First-principles data

formula & space group & system & method & volume per atom [Å³/atom] & expt. \\
\hline
In3P2As & I-4m2 & - & PBEsol & 26.3 & - \\
antiperovskite Sc$_3$AlC & Pm-3m, #221 & - & PBEsol & 17.9 & - \\
ordered Sn$_{0.25}$Si$_{0.75}$ & P-4m2, #115 & -0.8% strain applied along the [100] axis & TPSS & 23.6 & - \\
MgGeO$_2$ & R-3m, #166 & - & r2SCAN & 11.3 & - \\
zinc-blende GaAs & F-43m & -3% biaxial strain in the (001) plane & PBEsol & 21.9 & unstrained GaAs (F-43m): volume = 22.59 Å³/atom (diffraction) \\
LiInSi & F-43m & - & AM05 & 20.1 & - \\
rock-salt strontium monosulfide & - & pressure: 8 GPa & PBE & 24.5 & SrS (Fm-3m) at ambient pressure: volume = 27.26 Å³/atom (diffraction) \\
platinum & Fm-3m, #225 & -0.8% strain applied along the [110] axis & r2SCAN & 15.3 & unstrained Pt (Fm-3m): volume = 15.08 Å³/atom (diffraction) \\
SrIn$_4$ & I4/mmm, #139 & - & r2SCAN & 29.2 & - \\
VZrC$_2$ & R-3m, #166 & - & PBE & 10.9 & - \\
rock-salt lanthanum monophosphide & - & pressure: 6 GPa & LDA & 24.7 & LaP (Fm-3m) at ambient pressure: volume = 27.34 Å³/atom (diffraction) \\
NiAs-type palladium monoantimonide & - & +2% equibiaxial strain in (0001) & PBE+rVV10L & 21.2 & unstrained PdSb (P63/mmc): volume = 20.10 Å³/atom (diffraction) \\
B2 CoAl & Pm-3m & +1.5% uniaxial strain along [110] & PBE & 11.6 & - \\
TiNbN$_2$ & P-6m2, #187 & - & PET-OMat-S (machine-learned potential) & 10.5 & - \\
copper tantalum sulfide & I-42m, #121 & - & PBEsol & 18.2 & - \\
body-centered cubic elemental tantalum & - & +2% equibiaxial strain in (001) & PBEsol & 18.0 & unstrained Ta (Im-3m): volume = 18.06 Å³/atom (diffraction) \\